Calculated properties

## HfTiBi [Pnma], (010) surface, 7.6 Å film
HSE06 results
work function: 3.68 eV

## Sc3Ir2Co [Cmmm], (010) surface plane, 20.1 Å film
r²SCAN+rVV10 results
remark: doubtful: it includes the strain energy of another functional's geometry
surface energy: 2.27 J/m²

## Ga3AlN4 [Fmm2], indium replacing aluminum (InAl), 1 in 4
PET-MAD-S 1.6 (machine-learned potential) results
substitution energy: 3.51 eV

## Ba2LaRhO6 [Fm-3m]
MACE-MPA-0 (machine-learned potential) results
lowest optical phonon at the zone centre (negative if imaginary): -88.54 cm⁻¹

## AlSCl [P3m1], 2D sheet, 2 layers
r²SCAN+D3(BJ) results
cleavage energy: 0.31 J/m²

## δ′-SrSiO3 [P21/c], H substituting for O (site 3 of 6), 1 in 24
r2SCAN results
theoretical widest gap near the Fermi level: 2.609 eV
theoretical gap between filled and empty levels: 2.062 eV

## VCr [Fd-3m], (111) surface, 6.6 Å film
MS-B86bl results
remark: doubtful: it includes the strain energy of another functional's geometry
surface energy: 3.40 J/m²

## AgCuAl2 [P3m1], Zn substituting for Al (next to 3 Ag and 9 Al), 1 in 18
LDA results
density of states within about 0.4 eV of the Fermi level: 0.288 states/eV per atom

## BaMg2Au [R3m], palladium replacing gold (PdAu), 1 in 8
r²SCAN+D3(BJ)-ATM results
substitution energy: 0.19 eV

## Mo2V2S7Te [P3m1], neutral vacancy on the sulfur sublattice (v_S) (site 6 of 7), 36-atom cell, from the pure elements
r2SCAN results
remark: doubtful: it includes the strain energy of another functional's geometry
formation energy: 1.31 eV

## β-B3Si, thallium replacing silicon (TlSi) (site 1 of 2), 1 in 16
HISS results
remark: doubtful: the cell isn't fully relaxed
theoretical widest gap near the Fermi level: 1.004 eV
theoretical gap between filled and empty levels: 1.004 eV
net spin moment of the cell: 1 μB
largest spin moment on one atom: 0.142 μB
experiment: undoped B3Si (Imma): band gap 2.0 eV (diffuse reflectance)

## Au5Cu2 [C2/c], (001) surface, 7.3 Å film
r2SCAN results
remark: doubtful: the cells may differ in a second way, such as a distortion that only some of them made, so their differences needn't come from the stated change
surface energy: 1.04 J/m²

## RbYIn2Cl6 [R3], neutral vacancy on the chlorine sublattice (VCl) (site 2 of 2), 30-atom cell
LDA results
net spin moment of the cell: 1.001 μB
largest spin moment on one atom: 0.197 μB

## Ta2S3 [P21/m], (110) surface plane, 5.7 Å film
HSE03 results
remark: doubtful: this k-mesh is coarse for a metal
electron affinity: 4.40 eV

## BaSrPt [F-43m], (110) surface plane, 5.3 Å film
SevenNet-l3i5+D3(BJ) (machine-learned potential) results
surface energy: 0.37 J/m²

## WSSe [Pnnm], sheet, 3 layers
PET-OMAD-S+D3(BJ) (machine-learned potential) results
cleavage energy: 0.98 J/m²

## Nb2V3Al [P63/mmc], manganese replacing niobium (Mn_Nb), 1 in 12
PET-OMat-S (machine-learned potential) results
substitution energy: 0.91 eV

## Nb3GeC [Cmcm]
r2SCAN results
volume: 14.7 Å³ per atom

## BaCu2Si [P63/mmc], (10-10) surface plane, 10.7 Å film
r2SCAN results
density of states within about 0.2 eV of the Fermi level: 0.331 states/eV per atom

## In3Al2As5 [C2/m]
r2SCAN results
density of states within about 0.4 eV of the Fermi level: 0.423 states/eV per atom

## Pt2CuS4 [P2/m], cadmium replacing copper (CdCu), 1 in 4
PBEsol results
substitution energy: 0.17 eV

## La2Pt2SiGe3 [Amm2]
r2SCAN results
mean distance from Ge to its 3 nearest neighbours: 2.521 Å

## Mn2Pd6Ag [C2/m], (100) surface plane, 8.2 Å film
WC results
remark: not the ground state
density of states within about 0.2 eV of the Fermi level: 0.744 states/eV per atom
spin polarisation near the Fermi level: -3.19 %
largest spin moment on one atom: 4.287 μB

## TeSe2 [C2], aluminum replacing tellurium (AlTe), 1 in 8
HSE06+D3(BJ) results
substitution energy: -1.26 eV